DFT results

According to PBE, rhombohedral CrFe3O6 in R3, No. 146 has a ΔHf of -1.48 eV per atom.

According to GFN1-xTB (tight binding), fluorite-type nickel disilicide (+3% biaxial strain parallel to (001)) has a mean atomic volume of 15.1 A^3/atom. In the lab, unstrained NiSi2 (Fm-3m) shows a volume of 13.17 Å³/atom (diffraction).

According to LDA, orthorhombic Zn2Cd4SeTe5 in Pmm2, No. 25 (+2.4% biaxial strain parallel to (010)) has a calculated minimum direct band gap of 0.273 eV.

At the PBE level, trigonal Pb2Ge5C in P3m1, No. 156 shows a density of states within about 0.2 eV of the Fermi energy of 0.298 states/eV per atom.